First-principles data

With r2SCAN+rVV10, we obtain for Sc3ZrO in P4/mmm a mass per unit volume of 4.30 g/cc, an energy relative to the most stable decomposition products of 112 meV atom⁻¹, a cohesive energy per atom of 5.50 eV per atom and a density of states at the Fermi level of 1.04 per eV per atom.

With r2SCAN meta-GGA, we obtain for benitoite-type KCaP₃O₉ an E_form of -2.6 eV per atom.

Calculations on the (001) surface of SrCaGe in Pnma with the study of adsorption in HSE06+D4 (starting from r2SCAN+rVV10's structures) yield a S adsorption energy (HSE06+D4) of -2.55 eV.

With DFT (PBEsol), we obtain for Ac₄GeTe₃ in Cmmm a shear modulus μ of 28 GPa and an E-modulus of 71 GPa.

With r2SCAN+rVV10, we obtain for Na₂AuSb in Cmcm a volume of 25 Å³/atom. In the lab, Na2AuSb (Cmcm) shows a volume of 25.62 Å³/atom (diffraction).

With r2SCAN meta-GGA, we obtain for the (130) surface of V₃SiN in Cmcm a surface energy of 1.6 J m-2.

Calculations on tin diselenide in I4/mcm with r2SCAN+rVV10 yield a volume of 25 Å³/atom. As measured, SnSe2 (P-3m1) has a volume of 25.74 Å³/atom (diffraction).

Calculations on Y₃Ge₄ in Cmcm with r2SCAN meta-GGA yield an elongation of the equilibrium crystal habit of 1.04, a flatness of the minimum-surface-energy crystal shape of 1.05, a relative area of the most exposed facet family in the Wulff construction of 23 %, an average surface energy γ_avg of the Wulff particle of 1.027 J m-2, a formation energy at a particle size of 5 nm of -0.689 eV per atom and a particle sphericity from the Wulff construction of 0.95.

Calculations on MgRh₂Sb in Fm3̄m with r2SCAN meta-GGA yield a calculated band-gap energy of 0.0 eV.

With r2SCAN+rVV10, we obtain for PbZnF6 in R-3 an E_form of -2.3 eV per atom.

With HSE06 hybrid DFT, we obtain for CuSbS in Pnma a calculated band-gap energy of 0.6 eV.

With r2SCAN meta-GGA, we obtain for GaTi3N2 in P63/mmc a mass per unit volume of 5.68 g/cc, an energy relative to the most stable decomposition products of 21 meV atom⁻¹, a cohesive energy per atom of 5.93 eV per atom and a density of states at the Fermi level of 0.57 per eV per atom.

With r2SCAN meta-GGA, we obtain for the (011̄2) surface of Sc₃AsTe₂ in R3̄m a r²SCAN adsorption energy E_ads of molecularly adsorbed H₂O of -0.93 eV.

With a search for hops corrected in HSE06 (with a learned potential, which alone relaxed some or all structures), we obtain for Gd4Ga2O9 in P21/c (ion: Cu, by: interstitial, directions: 1) an E_m (Cu_i, lowest-barrier path, HSE06) of 0.75 eV.

With HSE06 hybrid DFT, we obtain for Na₂Zn₂C₁₂O₁₂·2H₂O in P2₁/c a calculated band-gap energy of 4.6 eV.

With r2SCAN meta-GGA, we obtain for the (101) surface of La₃Pd₅Si in Imma an electron work function of 2.7 eV.

Calculations on Mg₈Cd₇SnTe₄Se₁₂ in P1 with DD-RSH-CAM with spin-orbit coupling yield a calculated band-gap energy of 2.0 eV.

With r2SCAN meta-GGA, we obtain for the (001) surface of CoGeTe in Pbca (without spin polarization) a VBM depth below vacuum of 5.1 eV.

With r2SCAN meta-GGA, we obtain for Pb8BiIn15O40 in Cm a total magnetic moment per atom of 0.0 Bohr magnetons per atom.

Calculations on Sr₄Ca₃Co₄Sn(PO₄)₈ in P1 with r2SCAN+U yield a K_0 of 81 GPa.

Calculations on the (101) surface of Ga24HfSi5O48 in P2/m with r2SCAN meta-GGA yield a surface energy of 0.8 J m-2.

Calculations on Li₂₃CuNb₈O₃₂ in Cm with HSE06 hybrid DFT yield an E_form of -2.4 eV per atom.

With r2SCAN meta-GGA, we obtain for Gd₃CdAlS₇ in P6₃ an E_form of -1.8 eV per atom.

Calculations on Zr₈N₇ in C2/m with DFT-LDA yield a spin-fluctuation repulsion μ_s of 0.05.

With r2SCAN meta-GGA, we obtain for Hf₄CuN₂ in Cmcm a mass per unit volume of 13.06 g/cc, an energy relative to the most stable decomposition products of -7 meV atom⁻¹, a cohesive energy per atom of 6.79 eV per atom and a density of states at the Fermi level of 0.36 per eV per atom.

Calculations on an interstitial He atom (Heᵢ) in MnCo₁₀B₃ in Fm3̄m with r2SCAN meta-GGA yield an E_bind (single He interstitial) of -2.02 eV, a change in cell volume induced by one extra helium atom of 2.1 Å³ and a ΔM_tot of the cell on adding one He atom of -2.17 Bohr magnetons.

With r2SCAN meta-GGA, we obtain for La₉Al₃N₂ in P4/mmm a K_0 of 53 GPa.

With HSE06 hybrid DFT, we obtain for tetradymite-type Bi₂Te₂Se in R3̄m an isolated monolayer bandgap (HSE06) of 1.38 eV.

With r2SCAN+rVV10, we obtain for YSb₃Te₆ in R3̄m a shear modulus μ of 18 GPa and an E-modulus of 44 GPa.

Calculations on scheelite strontium tungstate with r2SCAN meta-GGA yield a shear modulus μ of 36 GPa and an E-modulus of 92 GPa.

With r2SCAN+rVV10, we obtain for LaMnSb₃ in Pbcm a volume of 26 Å³/atom.

Calculations on a Si substitutional on S (SiS) in MgBe₂S₃ in Cc with the study of a defect (r2SCAN, against HSE06's band edges) yield a defect formation energy (DFE) with E_F at the center of the band gap, under defect-favoring growth conditions of 2.93 eV.